How well do first-principles methods describe LiAuS (Fddd)?

Volume: calculated: LDA 17.53 Å³/atom; PET-OMat-S+D3(BJ) (machine-learned potential) 18.04 Å³/atom; PBE+D3(BJ) 18.06 Å³/atom; r2SCAN 19.06 Å³/atom; MACE-MPA-0 (machine-learned potential) 19.65 Å³/atom; r2SCAN+D4 18.73 Å³/atom; PBE 19.47 Å³/atom; r2SCAN+rVV10 18.64 Å³/atom; HSE06+D3 17.67 Å³/atom; rev-vdW-DF2 18.93 Å³/atom | expt.: 18.69 Å³/atom (153 K, diffraction)